Simulation summary

[LDA] Sr4SeSBr4 (#12): atomic volume = 31.1 Å³/atom
[SOGGA] MgGa2S4 (#111): atomic volume = 21.3 Å³/atom [measured: MgGa2S4 (C2/c): volume = 20.81 Å³/atom (diffraction)]
[LDA] CsRbTe2 (#26) (remark: doubtful: it relaxed to a cell whose proportions differ from the given one's by over 8%): atomic volume = 37.9 Å³/atom
[HSE] B4PAsSb2 (R3m), -1% uniaxial strain along [11-20]: atomic volume = 15.1 Å³/atom
[BEEF-vdW] Ti6PdSn2 (#189): atomic volume = 18.3 Å³/atom
[LDA] CdAsS2Br (#12): atomic volume = 22.0 Å³/atom
[rVV10] GeSb2Se4 (#166), at 1 GPa: atomic volume = 26.3 Å³/atom
[rVV10] As4SO3 (#1): atomic volume = 19.2 Å³/atom
[HSE] InGeTe2 (#166): atomic volume = 28.1 Å³/atom
[r2SCAN+D4] MgZnS2 (Pna21), -0.5% biaxial strain in the (001) plane: atomic volume = 20.8 Å³/atom
[MACE-MPA-0 (machine-learned potential)] Lu2In2GaN5 (R-3m): atomic volume = 12.3 Å³/atom
[HSE] Mg2ScPd2 (#12): atomic volume = 17.7 Å³/atom